Computed values

* Zn2PN3 [Cmc21], -2% uniaxial deformation along [100]: DD-RSH-CAM computed smallest valence-to-conduction band gap at the same k-point 5.762 eV
* Al4PAs2Sb [I-4]: HSE computed smallest valence-to-conduction band gap at the same k-point 1.750 eV
* KCuCl2 [I-42d], +0.75% biaxial strain in the (001) plane: GGA-PBEsol computed smallest valence-to-conduction band gap at the same k-point 1.342 eV
* MgAl2GeN4 [I-42m]: GGA-PBEsol computed smallest valence-to-conduction band gap at the same k-point 3.278 eV
* CsTiO6Cl [P312]: HSE computed smallest valence-to-conduction band gap at the same k-point 3.162 eV
* Ca3Ti2O7 [I4/mmm], on the lattice of Sr3Ti2O7: RS-DDH computed smallest valence-to-conduction band gap at the same k-point 4.160 eV; vs experimental value: unstrained Ca3Ti2O7 (Cmc21): band gap 3.94 eV (single crystal, 300 K, optical absorption)
* CsNO3 [Pmmn], under biaxial strain of +2% in the (100) plane, other dimensions fixed: r²SCAN computed smallest valence-to-conduction band gap at the same k-point 3.728 eV
* Zn4SSe2Te [Pmm2]: TASK computed smallest valence-to-conduction band gap at the same k-point 2.447 eV
* CdZn4Te5 [P3m1]: DD-RSH-CAM computed smallest valence-to-conduction band gap at the same k-point 2.170 eV
* GaZn2SbSO5 [P1]: HSE computed smallest valence-to-conduction band gap at the same k-point 1.846 eV
* Ag2Ga2SSe3 [C2], +0.8% biaxial strain parallel to (001): HSE computed smallest valence-to-conduction band gap at the same k-point 1.561 eV, energy relative to the unstrained structure 0.758 meV per atom, average in-plane stress (tensile positive) 0.631 GPa
* TaMnFeSn [F-43m]: HISS computed smallest valence-to-conduction band gap at the same k-point 2.800 eV, hole effective mass (harmonic mean over directions) 0.452 m0, modulus of rigidity (Hill average) 168.8 GPa, Young's modulus (Voigt–Reuss–Hill average) 412.3 GPa, C11 458.1 GPa, C12 141.1 GPa
* CsInH4 [F-43m]: r²SCAN+D3(BJ) computed smallest valence-to-conduction band gap at the same k-point 4.683 eV
* NaInSiF6 [P312]: r²SCAN0+SOC computed smallest valence-to-conduction band gap at the same k-point 6.311 eV
* Cd2SiO4 [I4/mmm], same cell size and shape as Sr2SiO4: r²SCAN computed smallest valence-to-conduction band gap at the same k-point 1.739 eV
* Mg2BeHgZn2Te6 [C2]: HSE computed smallest valence-to-conduction band gap at the same k-point 2.102 eV